Ag<sub>6</sub>(TeO<sub>6</sub>)(O<sub>2</sub>) [#2] was studied in r2SCANh, where its largest atomic moment equals 0.55 μB, its magnetisation equals 0.00 T and its lead of parallel spins over the best other order equals -1 meV per magnetic atom.
Within DFT (r2SCAN), Ba<sub>5</sub>O(AsO<sub>4</sub>)<sub>3</sub> [#176] is found to have a largest atomic moment of 0.91 μB, a magnetisation of 0.00 T and a lead of parallel spins over the best other order of -3 meV per magnetic atom.
Within DFT (r2SCAN), CaMnO<sub>2</sub>Cl [#12] is found to have a largest atomic moment of 3.14 μB, a magnetisation of 0.00 T and a lead of parallel spins over the best other order of -83 meV per magnetic atom.
V6AuGa [Pm-3] was studied in DFT (r2SCAN), where its largest atomic moment equals 1.09 μB, its magnetisation equals 0.00 T, its size of the spin polarisation at Fermi level equals 0.00 % and its lead of parallel spins over the best other order equals -22 meV per magnetic atom.
Within DFT (r2SCAN), Ta2Ni3Ru3 [Pmmm] (remark: the magnetic order is undecided) is found to have a largest atomic moment of 0.18 μB, a magnetisation of 0.05 T, a size of the spin polarisation at Fermi level of 1 % and a lead of parallel spins over the best other order of 1 meV per magnetic atom.
stannite-type Cu<sub>2</sub>FeGeSe<sub>4</sub> was studied in DFT (r2SCAN), where its largest atomic moment equals 3.28 μB, its magnetisation equals 0.00 T and its lead of parallel spins over the best other order equals -19 meV per magnetic atom.
KMn(CO<sub>3</sub>)<sub>2</sub> [#2] was studied in r2SCAN+U, where its largest atomic moment equals 3.42 μB, its magnetisation equals 0.00 T and its lead of parallel spins over the best other order equals -9 meV per magnetic atom.
fcc Fe<sub>23</sub>B<sub>6</sub> was studied in DFT (r2SCAN), where its largest atomic moment equals 3.08 μB, its magnetisation equals 2.21 T and its lead of parallel spins over the best other order equals 51 meV per magnetic atom. In the lab, it shows a saturation magnetisation of 1.696 T.
manganese cobalt silicide (Mn<sub>3</sub>CoSi<sub>4</sub>) [#146] was studied in DFT (r2SCAN), where its largest atomic moment equals 2.11 μB, its magnetisation equals 0.79 T, its size of the spin polarisation at Fermi level equals 57 % and its lead of parallel spins over the best other order equals 34 meV per magnetic atom.
Within DFT (r2SCAN), lanthanum iridium oxide (La<sub>2</sub>IrO<sub>6</sub>) [#136] is found to have a largest atomic moment of 1.14 μB, a magnetisation of 0.00 T and a lead of parallel spins over the best other order of -37 meV per magnetic atom.
Within DFT (r2SCAN), europium iridium phosphide (EuIr<sub>2</sub>P<sub>2</sub>) [#154] is found to have a largest atomic moment of 6.75 μB, a magnetisation of 0.00 T and a lead of parallel spins over the best other order of -3 meV per magnetic atom.
D019 Mn<sub>3</sub>Ga was studied in DFT (r2SCAN), where its largest atomic moment equals 3.76 μB, its magnetisation equals 0.77 T, its size of the spin polarisation at Fermi level equals 5 % and its lead of parallel spins over the best other order equals -94 meV per magnetic atom. In the lab, it shows an ordered moment of 2.4 μB (D0_19, for Mn). In the lab, Mn3Ga (D0_19, P63/mmc) shows a saturation magnetisation of 0.0591 T (300 K, sputtered film on Ru (0001)).
Cr8Rh [I4/mmm] was studied in DFT (r2SCAN), where its largest atomic moment equals 2.61 μB, its magnetisation equals 0.00 T, its size of the spin polarisation at Fermi level equals 0.00 % and its lead of parallel spins over the best other order equals -301 meV per magnetic atom.
Within DFT (r2SCAN), ErMn2Si2 [I4/mmm] (remark: 4f moments left out) is found to have a largest atomic moment of 2.35 μB, a magnetisation of 0.00 T, a size of the spin polarisation at Fermi level of 0.00 % and a lead of parallel spins over the best other order of -31 meV per magnetic atom. In the lab, ErMn2Si2 (I4/mmm) shows an ordered moment of 8.9 μB (for Er, 1.8 K, neutron powder diffraction).
the Ce-Sn compound Ce<sub>3</sub>Sn [#221] was studied in DFT (r2SCAN), where its largest atomic moment equals 1.38 μB, its magnetisation equals 0.50 T, its size of the spin polarisation at Fermi level equals 41 % and its lead of parallel spins over the best other order equals 37 meV per magnetic atom.
Within DFT (r2SCAN), the Mn-Rh-Zn compound MnRh<sub>4</sub>Zn<sub>3</sub> [#47] is found to have a largest atomic moment of 3.67 μB, a magnetisation of 0.44 T, a size of the spin polarisation at Fermi level of 31 % and a lead of parallel spins over the best other order of 20 meV per magnetic atom.
Within r2SCAN+rVV10, yttrium germanide (Y<sub>2</sub>Ge) [#62] is found to have a largest atomic moment of 0.40 μB, a magnetisation of 0.28 T, a size of the spin polarisation at Fermi level of 7 % and a lead of parallel spins over the best other order of 20 meV per magnetic atom.
manganese iron boride (MnFe<sub>2</sub>B<sub>4</sub>) [#71] was studied in DFT (r2SCAN), where its largest atomic moment equals 2.42 μB, its magnetisation equals 0.00 T, its size of the spin polarisation at Fermi level equals 0.00 % and its lead of parallel spins over the best other order equals -34 meV per magnetic atom.
cesium manganese bromide (Cs<sub>3</sub>MnBr<sub>5</sub>) [#140] was studied in DFT (r2SCAN) (remark: the magnetic order is undecided), where its largest atomic moment equals 4.33 μB, its magnetisation equals 0.00 T and its lead of parallel spins over the best other order equals 0.0 meV per magnetic atom.
the Fe-Be compound FeBe<sub>5</sub> [#216] was studied in DFT (r2SCAN), where its largest atomic moment equals 2.30 μB, its magnetisation equals 0.00 T, its size of the spin polarisation at Fermi level equals 0.00 % and its lead of parallel spins over the best other order equals -63 meV per magnetic atom.
melilite Sr<sub>2</sub>CoSi<sub>2</sub>O<sub>7</sub> was studied in r2SCAN+U, where its largest atomic moment equals 2.51 μB, its magnetisation equals 0.00 T and its lead of parallel spins over the best other order equals -3 meV per magnetic atom. As measured, it has an ordered moment of 2.86 μB (single crystal, for Co, 2.3 K, single-crystal neutron diffraction) and a saturation moment per atom of 0.2917 μB (single crystal, in a saturating field, 2 K, high-field magnetization up to 32 T).
TiVO3 [R-3] was studied in DFT (r2SCAN), where its largest atomic moment equals 1.86 μB, its magnetisation equals 0.00 T and its lead of parallel spins over the best other order equals -286 meV per magnetic atom.
the Mn-Co-Al compound Mn<sub>2</sub>CoAl [#216] was studied in DFT (r2SCAN), where its largest atomic moment equals 3.37 μB, its magnetisation equals 0.46 T, its size of the spin polarisation at Fermi level equals 71 % and its lead of parallel spins over the best other order equals -109 meV per magnetic atom. Experiment gives it a saturation moment per atom of 0.4825 μB (polycrystal, spontaneous magnetisation from isotherms at 2 K up to 10 T).
YHfSn [I4/mmm] was studied in DFT (r2SCAN), where its largest atomic moment equals 0.59 μB, its magnetisation equals 0.22 T, its size of the spin polarisation at Fermi level equals 2 % and its lead of parallel spins over the best other order equals 10 meV per magnetic atom.